Compound & Space group & Case & Theory & Result & measured \\
\hline
barium fluorosilicate (BaSiF$_6$) & R$\bar{3}$m & +3% [0001] uniaxial strain, lateral dimensions fixed & GGA-PBEsol & calculated minimum direct energy gap 7.442 eV & - \\
AlSeCl₇ & P1, triclinic & 2 GPa & HSE06+D3(BJ) & calculated minimum direct energy gap 4.147 eV & - \\
Cu$_2$In$_2$MgS$_5$ & Cm & (010) in-plane biaxial strain of +4.5%, no out-of-plane cell relaxation & HSE03 & calculated minimum direct energy gap 0.829 eV; E(ε) − E(0) 35.69 meV per atom; average in-plane stress (tensile positive) 4.980 GPa & - \\
Ba3Ti2O7 & Fmm2 & -1.5% uniaxial strain along [010] & HLE17 & calculated minimum direct energy gap 2.750 eV & - \\
Cd$_2$HgS$_6$Zn$_3$ & P3m1 & (10$\bar{1}$0) in-plane biaxial strain of +2%, no out-of-plane cell relaxation & HSE & calculated minimum direct energy gap 1.709 eV & - \\
Cd$_3$S$_2$Te$_3$Zn$_2$ & Imm2 & - & PBE0-1/3 & calculated minimum direct energy gap 2.562 eV & - \\
In$_2$N$_4$ScY & C2/m & - & HSE & calculated minimum direct energy gap 3.148 eV & - \\
AgCuNa$_2$Te$_2$ & P$\bar{6}$m2 & - & evGW@r²SCAN & calculated minimum direct energy gap 1.281 eV & - \\
BaCa2PBi & P4mm & - & HSE & calculated minimum direct energy gap 1.811 eV & - \\
WO3 & Pbcm & - & HISS+SOC & calculated minimum direct energy gap 3.246 eV & WO3 (P21/c): smallest direct gap = 3.5 eV (direct optical gap, photoelectrochemical) \\
Ag$_2$HfO$_6$W & R$\bar{3}$ & - & HSE & calculated minimum direct energy gap 3.214 eV; harmonic mean of the directional hole effective masses 2.096 mₑ; G$_{VRH}$ 79.00 GPa; E$_{Hill}$ 205.9 GPa; c$_{11}$ 285.2 GPa; c$_{12}$ 97.63 GPa & - \\
MgZn2In2Se6 & P1 & -1% biaxial strain in the (100) plane & HSE & calculated minimum direct energy gap 1.929 eV; E(ε) − E(0) 1.136 meV per atom; average in-plane stress (tensile positive) -0.689 GPa & - \\
CsAgCdO2 & C2/m & - & rVV10 & calculated minimum direct energy gap 1.008 eV & - \\
Ga$_2$MgN$_4$Si & I$\bar{4}$2m & - & GW (G0W0 from r²SCAN) & calculated minimum direct energy gap 4.784 eV & - \\
lanthanum scandate (LaScO$_3$) & P$\bar{6}$m2 & lattice parameters set to LaYO$_3$ values & LDA (VWN) & calculated minimum direct energy gap 1.755 eV & unstrained LaScO3 (Pnma): band gap = 6.0 eV (onset of optical conductivity) \\
silver aluminium sulfide (AgAlS$_2$) & P6$_3$/mmc & - & GGA-PBEsol & calculated minimum direct energy gap 1.848 eV & AgAlS2 (I-42d): band gap = 3.19 eV (single crystal, 300 K, thermoreflectance) \\
lithium antimonide (Li$_3$Sb) & Pm$\bar{3}$n & - & WC & calculated minimum direct energy gap 0.481 eV & Li3Sb (Fm-3m): smallest direct gap = 3.1 eV (film, optical) \\
F$_6$Ge$_2$Pb & C2/m & - & DD-r²SCANH & calculated minimum direct energy gap 6.182 eV & - \\
cadmium(II) bromide (CdBr$_2$) & P3m1 & - & DD-r²SCANH & calculated minimum direct energy gap 5.263 eV & CdBr2 (R-3m): band gap = 4.47 eV \\
CaFNSr & R3m & - & HSEsol & calculated minimum direct energy gap 2.615 eV & - \\
chalcopyrite magnesium silicon nitride & - & pressure: 10 GPa & HSE & calculated minimum direct energy gap 5.036 eV & MgSiN2 (Pna21): smallest direct gap = 6.35 eV (film, optical transmittance) \\
AlSb & F-43m & +0.75% shear strain between [110] and [001] & evGW0@r²SCAN & calculated minimum direct energy gap 2.573 eV & unstrained AlSb (zincblende, F-43m): smallest direct gap = 2.22 eV \\
CdHgS$_3$Te$_2$Zn$_3$ & Cm & - & GGA-PBEsol & calculated minimum direct energy gap 0.331 eV & - \\
AsTeBr & P63mc & - & vdW-DF-C09 & calculated minimum direct energy gap 0.867 eV & - \\